DFT results

face-centered cubic aluminum
functional: WC
mean atomic volume: 16 Å³/atom
experimental value: volume 16.60 Å³/atom (diffraction)

Li2Ag3In3 [Cm], +3% biaxial strain in the (001) plane
functional: PET-OMAD-S (machine-learned potential)
mean atomic volume: 19 Å³/atom

NbZrN2 [Imma, no. 74]
functional: WC
mean atomic volume: 11 Å³/atom

ScTaO4 [Cmmm], at 15 GPa
functional: PET-OMat-S (machine-learned potential)
mean atomic volume: 11 Å³/atom

Pb2CaSrO6 [P4/mmm, no. 123]
functional: DFT-LDA
mean atomic volume: 15 Å³/atom

PbCdLi2 [F-43m, no. 216]
functional: DFT (r2SCAN)
mean atomic volume: 21 Å³/atom
experimental value: volume 19.97 Å³/atom (diffraction)

cadmium(II) chloride [R-3m, no. 166]
functional: rVV10
mean atomic volume: 25 Å³/atom
experimental value: volume 24.94 Å³/atom (diffraction)

AlB2-type TaB2 [P6/mmm]
functional: DFT (PBE)
mean atomic volume: 9 Å³/atom
experimental value: volume 8.98 Å³/atom (diffraction)